Simulation summary

[PET-OMat-S (machine-learned potential)] Fe5Ni3 (R32): formation energy from the elements = 0.10 eV atom⁻¹
[PET-OMat-S (machine-learned potential)] SrSi2 (strontium disilicide) (P-3m1): formation energy from the elements = -0.36 eV atom⁻¹ [observed: SrSi2 (I41/amd): formation enthalpy -120.9 kJ/mol (298 K, Knudsen effusion mass spectrometry and weight loss)]
[PBEsol] TiNb3C2 (P3m1): formation energy from the elements = -0.57 eV atom⁻¹
[r2SCAN-L] InSb2Ti6 (P-62m) (remark: doubtful: it includes the strain energy of another functional's geometry): formation energy from the elements = -0.28 eV atom⁻¹
[PBEsol] Cu2CdSiSe2Te2 (C2): formation energy from the elements = -0.24 eV atom⁻¹
[r²SCAN] CdPdScZn (F-43m): formation energy from the elements = -0.47 eV atom⁻¹
[r2SCAN+D3(BJ)+SOC] As2C2Ti3V (P3m1): formation energy from the elements = -0.99 eV atom⁻¹
[mBEEF] ZnTiF6 (zinc hexafluorotitanate) (C2/m): formation energy from the elements = -3.24 eV atom⁻¹
[MS1] CGeSi2 (P3m1): formation energy from the elements = 0.38 eV atom⁻¹
[AM05] CaPd2Zn2 (I4/mmm): formation energy from the elements = -0.47 eV atom⁻¹
[r²SCAN] BaY2O4 (Cmcm): formation energy from the elements = -3.55 eV atom⁻¹
[HSE06] Ca2CuGe2Ni (P-4m2): formation energy from the elements = -0.48 eV atom⁻¹
[PET-OMat-S (machine-learned potential)] AsCd2Ge2P2Sb (C2): formation energy from the elements = -0.04 eV atom⁻¹
[PBEsol] Nb3PtRh2 (P4/mmm): formation energy from the elements = -0.51 eV atom⁻¹
[RPA@r2SCAN] Cs2H6IrK (Fm-3m): formation energy from the elements = -0.38 eV atom⁻¹
[r2SCAN+rVV10] Co2FePb (Fm-3m): formation energy from the elements = 0.26 eV atom⁻¹